Computed values

Crystal, Symmetry, Case, Method, Result, experiment
Sr2HfSnO6, Fm-3m, -, DFT-HSE06, calculated smallest direct gap 5.751 eV, -
bcc Fe, -, +2.4% uniaxial strain along [001], DFT-PBE, calculated band gap 0.00 eV, "unstrained Fe (Im-3m): band gap = 0 eV (a metal, no gap)"
VWN2, "P63/mmc, No. 194", -, PET-OMat-S (machine-learned potential), volume 9.4 Å³ per atom, -
BiTiO3, "R-3c, No. 167", -, DFT-PBEsol, electronic density of states near the Fermi level (within about 0.2 eV) 0.421 states/eV per atom, -
Cd5S4Se, Cm, +2% biaxial strain in the (010) plane, DFT-r2SCAN, CBM effective mass 0.13 m_e, -
columbite TiO2, -, -1.5% biaxial strain in the (001) plane, DFT-PBEsol, unit-cell parameter a 4.470 Å; cell length b 5.418 Å; c-axis lattice parameter 4.951 Å; theoretical density 4.424 g/cm^3; average distance from each atom to its closest neighbor 1.867 Å; distance from oxygen to the closest atom in its first coordination shell 1.867 Å, "TiO2 (Pbcn): a = 4.531, b = 5.501, c = 4.906 Å (powder, on the paper's own axes); unstrained TiO2 (srilankite, Pbcn): density = 4.37 g/cm³"
Ba2ZrSnO6, "P4/mmm, No. 123", -, SevenNet-l3i5 (machine-learned potential), C44 84.89 GPa; Poisson's ratio (Hill) 0.249; longitudinal acoustic velocity (polycrystalline average) 6.432 km s⁻¹; polycrystalline transverse sound velocity 3.719 km s⁻¹; Debye temperature derived from elastic moduli 498.1 K, -
KYHf2O6, Amm2, -, DFT-PBEsol, enthalpy of formation -3.33 eV atom⁻¹, -